formula	space group	case	theory	remark	result	measured
trigonal In2B2Sb3As	P3m1, #156	-	OFR2	-	mean density of states in a window of roughly ±0.2 eV centred on EF 0.180 states/eV per atom	-
trigonal V2Re7	P-3m1, #164	-	HSE06	-	mean density of states in a window of roughly ±0.2 eV centred on EF 0.560 states/eV per atom	-
tetragonal Fe3GeO4	I-42m, #121	P = 1.5 GPa	HSE06	not the ground state	mean density of states in a window of roughly ±0.2 eV centred on EF 0.154 states/eV per atom; spin polarisation of the electronic states near the Fermi level -100 %; maximum spin magnetic moment on a single atom 3.765 μB	-
rutile-type ruthenium dioxide	-	-	LDA	-	mean density of states in a window of roughly ±0.2 eV centred on EF 0.618 states/eV per atom	-
orthorhombic ordered Mg0.625Cd0.375	Cmmm, #65	in the unit cell of Mg5Ag3	LDA	-	mean density of states in a window of roughly ±0.2 eV centred on EF 0.309 states/eV per atom	-
orthorhombic Ru2Rh4CoCu	C222, #21	-	HSE06	-	mean density of states in a window of roughly ±0.2 eV centred on EF 0.571 states/eV per atom; spin polarisation of the electronic states near the Fermi level -15.50 %; maximum spin magnetic moment on a single atom 2.363 μB	-
A15 V3Au	-	uniaxial strain ε = -1% along [001]	MS-PBEl	-	mean density of states in a window of roughly ±0.2 eV centred on EF 1.571 states/eV per atom; energy relative to the unstrained structure 1.330 meV atom⁻¹; tension-positive uniaxial stress -2.809 GPa	-
cubic RhPd7	Fm-3m, #225	-	r2SCAN	-	mean density of states in a window of roughly ±0.2 eV centred on EF 1.910 states/eV per atom; Hill shear modulus 54.99 GPa; Hill Young's modulus EH 151.0 GPa; elastic stiffness coefficient c11 239.3 GPa; elastic stiffness coefficient c12 177.4 GPa; elastic stiffness coefficient c44 80.76 GPa	-
tetragonal Ni2CuSn	P4/mmm, #123	in the unit cell of Pd2CuSn	OFR2	-	mean density of states in a window of roughly ±0.2 eV centred on EF 0.621 states/eV per atom; Fermi velocity averaged over the Fermi surface 4.257 10⁵ m/s; maximum spin magnetic moment on a single atom 0.000 μB	-
tetragonal Zr5Se4	I4/m, #87	uniaxial strain ε = +1% along [110]	GAM	-	mean density of states in a window of roughly ±0.2 eV centred on EF 0.644 states/eV per atom	-
tetragonal VRe8	I4/mmm, #139	in the unit cell of VW8	r2SCAN	-	mean density of states in a window of roughly ±0.2 eV centred on EF 0.971 states/eV per atom	-
Hf2Mn3Co	R-3m	-	PBEsol	-	mean density of states in a window of roughly ±0.2 eV centred on EF 1.215 states/eV per atom; spin polarisation of the electronic states near the Fermi level -21.90 %; maximum spin magnetic moment on a single atom 0.534 μB; magnetocrystalline anisotropy per atom (positive favours an easy axis over an easy plane) -0.070 meV atom⁻¹; magnetocrystalline anisotropy energy density (positive for an easy axis) -0.842 MJ/m³; orbital moment of the most magnetic element 0.065 μB	-
Ru7Ni	P2/m	on the lattice of Fe7Ni	HSE12s	-	mean density of states in a window of roughly ±0.2 eV centred on EF 0.776 states/eV per atom	-
BePbSn2As4	I-4	-	PBEsol	-	mean density of states in a window of roughly ±0.2 eV centred on EF 0.510 states/eV per atom	-
trigonal Cu2HfP2	P-3m1, #164	biaxial ε∥ = -1.5%, (0001) plane	optB88-vdW	-	mean density of states in a window of roughly ±0.2 eV centred on EF 0.135 states/eV per atom; energy relative to the unstrained structure 5.713 meV atom⁻¹; direction-averaged in-plane stress σip (positive for tension) -3.943 GPa	-
VPdAu	Pmmm	+2% uniaxial strain along [001]	HSEsol	-	mean density of states in a window of roughly ±0.2 eV centred on EF 0.404 states/eV per atom	-
rhombohedral Rh2RuAl4	R3m, #160	biaxial ε∥ = -1%, (0001) plane	HISS	doubtful: the average over energy may be far from the value at the Fermi level itself, and can even change the other way	mean density of states in a window of roughly ±0.2 eV centred on EF 0.381 states/eV per atom	-
trigonal CoPd	P3m1, #156	-	TM	-	mean density of states in a window of roughly ±0.2 eV centred on EF 0.861 states/eV per atom; Fermi velocity averaged over the Fermi surface 3.633 10⁵ m/s; spin polarisation of the electronic states near the Fermi level -59.05 %; maximum spin magnetic moment on a single atom 1.875 μB	Co0.5Pd0.5 (alloy, Fm-3m): ordered moment 1.97 μB (for Co, magnetic diffuse neutron scattering)
orthorhombic PdZn4	Immm, #71	in the unit cell of PdCu4	PBEsol	-	mean density of states in a window of roughly ±0.2 eV centred on EF 0.256 states/eV per atom; Hill shear modulus 58.13 GPa; Hill Young's modulus EH 160.9 GPa; polycrystalline Poisson's ratio ν (Hill average) 0.384; aggregate compressional wave velocity VP 5.518 km/s; polycrystalline transverse sound velocity 2.393 km/s	-
rhombohedral Nb3Ru3Ga2	R3m, #160	in the unit cell of V3Ru3Ga2	r2SCAN	-	mean density of states in a window of roughly ±0.2 eV centred on EF 0.654 states/eV per atom	-
tetragonal Sb2InSn	P4/mmm, #123	-	PBEsol	doubtful: the k-mesh, or the interpolation on it, may be too coarse	mean density of states in a window of roughly ±0.2 eV centred on EF 0.533 states/eV per atom; Fermi velocity averaged over the Fermi surface 8.273 10⁵ m/s	-
1T-Nb2CS2	P-3m1, #164	shear strain of +2.25% between the [1-100] and [0001] directions	r2SCAN	-	mean density of states in a window of roughly ±0.2 eV centred on EF 0.288 states/eV per atom	-
orthorhombic ordered In0.8Ga0.2As0.6Sb0.4	Imm2, #44	-	HSE06	-	mean density of states in a window of roughly ±0.2 eV centred on EF 0.436 states/eV per atom	-
orthorhombic TaSi3C4	Amm2, #38	P = 12 GPa	r2SCAN	-	mean density of states in a window of roughly ±0.2 eV centred on EF 0.234 states/eV per atom	-